Compound & Space group & Functional & Volume [A^3/atom] & lab value \\
\hline
TaS2 & R-3m, No. 166 & PBE+D3(BJ) & 18.7 & TaS2 (Fmm2): volume = 35.06 Å³/atom (diffraction) \\
NaI & R-3m & DFT-PBEsol & 32.7 & NaI (Fm-3m): volume = 33.90 Å³/atom (diffraction) \\
WN & P63mc & MACE-MPA-0 (machine-learned potential) & 12.0 & WN (P-6m2): volume = 10.23 Å³/atom (diffraction) \\
Mg2AlInP2O10 & P2_1, No. 4 & DFT-r2SCAN & 13.2 & - \\
Ni2CuSn & Ama2, No. 40 & DFT-PBE & 13.7 & Ni2CuSn (Fm-3m): volume = 13.05 Å³/atom (diffraction) \\
Sn4S4Te3Se & P3m1 & PBEsol+D3 & 25.1 & - \\
PbSi2 & P3m1, No. 156 & DFT-PBE & 26.9 & - \\
Hf3ZrN4 & R-3m, No. 166 & DFT-PBEsol & 11.5 & - \\
CdZn3O4 & Amm2, No. 38 & DFT (LDA) & 13.1 & - \\
anti-CdI2-type Ti2O & P-3m1, No. 164 & MACE-MPA-0 (machine-learned potential) & 12.2 & - \\
GeSi3 & R3m, No. 160 & PET-MAD-S 1.6 (machine-learned potential) & 20.8 & - \\
Na3PS2Se2 & P21 & DFT-PBEsol & 22.3 & - \\
NaLiCO3 & C2/m, No. 12 & DFT-r2SCAN & 10.5 & NaLiCO3 (P1): volume = 10.78 Å³/atom (295 K, diffraction) \\
Ta4C3P & Pm-3m, No. 221 & DFT (LDA) & 11.9 & - \\
TaMoS4 & Pmmn, No. 59 & DFT (LDA) & 17.5 & - \\
ScInAl2O6 & R3, No. 146 & SevenNet-l3i5+D3(BJ) (machine-learned potential) & 10.1 & - \\
GaInN2 & P3m1, No. 156 & RPBE & 14.1 & - \\
WTeMoO9 & P3m1, No. 156 & PET-OMAD-S (machine-learned potential) & 14.0 & - \\
Pb2CdHg3Se2Te4 & Cm & DFT-PBEsol & 32.4 & - \\
HfGeO4 & P2/c & optB88-vdW & 12.6 & HfGeO4 (I41/a): volume = 10.34 Å³/atom (diffraction) \\
marcasite-type RuAs2 & Pnnm, No. 58 & DFT-PBEsol & 16.6 & volume = 16.61 Å³/atom (diffraction) \\
Cs2Mg2BrCl2I3 & Pm, No. 6 & DFT-PBEsol & 35.2 & - \\
BeGeAs2 & R3m, No. 160 & DFT (LDA) & 19.2 & - \\
YTaO4 & P2_1, No. 4 & DFT-PBE & 12.2 & YTaO4 (P2/c): volume = 12.22 Å³/atom (diffraction) \\